Calculated properties

r2SCAN linear response gives Ca2Mn4As3P (P-3m1) (transition: Néel) a Weiss constant θ from linear-response J_ij of -1997 K.
r2SCAN linear response predicts that α-MnS (Fm-3m) (transition: Néel) has a Weiss constant θ from linear-response J_ij of -484 K, a spin-wave bandwidth (linear response) of 35 meV and a spin-wave velocity (linear response) of 15.6 km s⁻¹. In experiments on it, the Curie-Weiss temperature is -465 K.